Computed values

SevenNet-l3i5 (machine-learned potential) run on LiNbO3 (Cmcm) finished: volume per atom = 15 A^3/atom [expt.: LiNbO3 (R3c): volume = 10.62 Å³/atom (293 K, diffraction)]
MACE-MPA-0+D3(BJ) (machine-learned potential) run on CaCd2Mg2Se6Zn (Cm) (remark: without LO-TO splitting) finished: highest phonon wavenumber at q = 0 (without LO–TO splitting) = 292 cm-1
rev-vdW-DF2 run on BCWZr (R3m) finished: DOS within ~0.2 eV of E_F = 0.407 states/eV per atom, mean magnitude of the group velocity on the Fermi surface = 4.443 10⁵ m/s
PBE run on Si4TiZr (F222) finished: largest Si–ligand distance in the first coordination shell = 3.321 angstrom
PBE+D3(BJ) run on MgN2Sn (R3m) (remark: doubtful: it includes the strain energy of another functional's geometry) finished: formation enthalpy = -0.3 eV atom⁻¹
PBE run on C4Mo3Ti (C2/m), (001) in-plane biaxial strain of -0.5% finished: DOS within ~0.2 eV of E_F = 0.438 states/eV per atom
PBE+D4 run on Al2SeS (P-6m2) finished: bulk modulus B_0 = 35 GPa
r²SCAN run on rutile HfO2 finished: volume per atom = 12 A^3/atom [expt.: HfO2 (P21/c): volume = 11.53 Å³/atom (diffraction)]
HSE06 run on Mn2SSe (C2/m), +0.8% uniaxial strain along [001] finished: highest spin magnetic moment among all atomic sites = 4.390 μ_B
PBEsol run on β-BeO, (001) in-plane biaxial strain of -1% finished: lowest optical phonon frequency at Γ (imaginary shown as negative) = 175.7 cm-1, ε_∞ (isotropic average) = 3.045 [expt.: unstrained BeO (P63mc): electronic permittivity = 2.9 (from n squared)]
PBEsol run on GaInMg (I-4m2) finished: DOS within ~0.2 eV of E_F = 0.441 states/eV per atom, mean magnitude of the group velocity on the Fermi surface = 12.35 10⁵ m/s
PBE run on Mg2O5Zn3 (Cm) (remark: doubtful) finished: direction-averaged hole mass m_h (harmonic mean) = 0.763 mₑ
PBE+U run on Ca2GaO6V (Fm-3m) finished: formation enthalpy = -2.7 eV atom⁻¹
vdW-DF run on MoSe8W3 (Pmm2) finished: direction-averaged hole mass m_h (harmonic mean) = 0.844 mₑ
SevenNet-0 (machine-learned potential) run on WMoO6 (P4/mmm) finished: bulk modulus B_0 = 215 GPa
MACE-MPA-0 (machine-learned potential) run on GaInTe2 (I222) finished: volume per atom = 31 A^3/atom